Compound, expt., Method, Calculated largest spacing between adjacent energy levels near the Fermi level [eV], Calculated electronic gap between occupied and empty levels [eV]
3R-indium zinc sulfide, "band gap = 2.99 eV (single crystal, 91 K, optical absorption)", HSE06@PBE, 1.389, 1.389